Computed values

Ca2RuCuO6 (R3)
functional: GGA-PBEsol
volumetric mass density: 5.047 g cm⁻³
⟨dNN⟩: 1.997 angstrom
unit cell dimension a: 5.449 angstrom
cell length c: 13.08 angstrom
mean Cu-site bond distance (CN = 6): 2.028 angstrom

Sc3InN4 (Pm-3m)
functional: GGA-PBEsol
lowest zone-centre optic mode frequency (negative when imaginary): 158.5 cm^-1
extraordinary minus ordinary refractive index: 0.000

Co3Ni2Cu2 (R3m), at 3 gigapascals
functional: GGA-PBEsol
net magnetization: 0.83 μ_B/atom

KBiSTe (R3m)
functional: r2SCAN meta-GGA
electron effective mass: 0.20 m_0

Ti2Nb2WRu3 (P4mm), P4mm-type order, 17% pairs of dissimilar atoms
functional: DFT-LDA
electronic density of states near the Fermi level (within about 0.4 eV): 0.675 states/eV per atom

As2S3 (P-1), under uniaxial strain of +1.5% in the [010] direction, other dimensions fixed
functional: PET-MAD-S 1.6+D3(BJ) (machine-learned potential)
strain energy Es: 0.518 meV atom⁻¹
σ (uniaxial, tension positive): 0.414 GPa

V2Se5 (Pmmn)
functional: r²SCAN+D3(BJ)
unit cell dimension a: 4.446 angstrom
length of lattice vector b: 14.59 angstrom
cell length c: 6.107 angstrom
volumetric mass density: 4.165 g cm⁻³
⟨dNN⟩: 2.256 angstrom

Cs2RhF5 (P4/mmm)
functional: HSE06 hybrid DFT
calculated band gap: 2.55 eV

WMo2S2Se2Te2 (P3m1)
functional: PET-OMat-S+D3(BJ) (machine-learned potential)
atomic volume: 20.9 Å3/atom

Ta7Cu6 (R-3m), +1.5% isotropic strain within the (0001) plane
functional: PET-MAD-S 1.6 (machine-learned potential)
atomic volume: 15.2 Å3/atom

Mg2GaSbN4 (Pmc21)
functional: GGA-PBEsol
remark: doubtful
hole conductivity effective mass (directional harmonic mean): 1.454 m_0

Pb2FeTaO6 (Pmm2)
functional: GGA-PBEsol
remark: not the ground state
enthalpy of formation: -1.84 eV per atom

C22H14N2O2S (C2/c)
functional: r²SCAN+D3(BJ)
atomic volume: 10.3 Å3/atom
measured: volume = 10.67 Å³/atom (293 K, diffraction)

Ni4Cu3In3 (P2/m)
functional: BLYP
calculated band gap: 0.00 eV

Cu5Au5Sn2 (P2)
functional: r²SCAN+SOC
calculated band gap: 0.00 eV

TaCo3 (P6_3/mmc)
functional: PET-OMat-S (machine-learned potential)
atomic volume: 12.0 Å3/atom
measured: TaCo3 (Pm-3m): volume = 12.36 Å³/atom (diffraction)

YZrTaO6 (P-31c)
functional: GGA-PBEsol
G_VRH: 74.42 GPa
Hill-averaged Young's modulus: 192.9 GPa
elastic constant C11: 316.4 GPa
elastic constant C12: 151.8 GPa
elastic constant C13: 105.0 GPa

CrAsSe (Pca2_1), +−+− spin arrangement
functional: HSE06 hybrid DFT
net magnetization: 0.00 μ_B/atom

PdSnF6 (R-3m)
functional: r2SCAN meta-GGA
lowest zone-centre optic mode frequency (negative when imaginary): -88.72 cm^-1

Bi5GeS4 (I4/m)
functional: r²SCAN-L
reflectivity R(λ = 589 nm): 52.46 %
real refractive index (589 nm): 2.784
k (589 nm): 3.018
real refractive index (193 nm): 1.122
k (193 nm): 1.602

AuNaS (Cmcm)
functional: PET-OMAD-S (machine-learned potential)
enthalpy of formation: -0.62 eV per atom

Y2ScGaN4 (C2/m)
functional: PET-OMat-S+D3(BJ) (machine-learned potential)
atomic volume: 12.5 Å3/atom

D024 TiPt3 (P63/mmc), +1.12% shear strain between [0001] and [11-20]
functional: r2SCAN meta-GGA
⟨dNN⟩: 2.759 angstrom
shortest Ti nearest-neighbour distance: 2.757 angstrom
longest Ti–X distance (X = first-shell neighbor): 2.790 angstrom

SnAt2 (R-3m)
functional: DFT-LDA
electron effective mass: 0.16 m_0

B6NP5 (Pmm2), +1.5% isotropic strain within the (001) plane
functional: TASK
electron effective mass: 0.33 m_0

MgMnMo2O8 (P2), -0.5% isotropic strain within the (010) plane
functional: r2SCAN meta-GGA
hole conductivity effective mass (directional harmonic mean): 1.308 m_0
largest on-site spin moment: 4.346 μ_B
strain energy Es: 0.516 meV atom⁻¹
average in-plane stress (tensile positive): -1.319 GPa

LiAlSe2 (I-42d), with the lattice vectors of LiGaSe2
functional: HSE06 hybrid DFT
calculated direct gap Eg,dir: 4.003 eV
measured: unstrained LiAlSe2 (Pna21): band gap = 3.6 eV (powder, optical band gap)

GeSiO3 (P2/c)
functional: SevenNet-0 (machine-learned potential)
compression modulus: 37 GPa

ZrMnPd6 (P4/mmm)
functional: MACE-MPA-0 (machine-learned potential)
lowest zone-centre optic mode frequency (negative when imaginary): 80.97 cm^-1

PbSnSeTe (Pmm2), -1.2% biaxial strain in the (001) plane
functional: PET-MAD-S 1.6 (machine-learned potential)
strain energy Es: 2.139 meV atom⁻¹
average in-plane stress (tensile positive): -0.912 GPa

Sn3Ge4Si3 (Imm2), -0.75% biaxial strain in the (001) plane
functional: r2SCAN meta-GGA
atomic volume: 25.1 Å3/atom

Co7Ir (P4/mmm)
functional: r2SCAN meta-GGA
remark: doubtful: it relaxed to a cell whose proportions differ from the given one's by over 8%
net magnetization: 1.82 μ_B/atom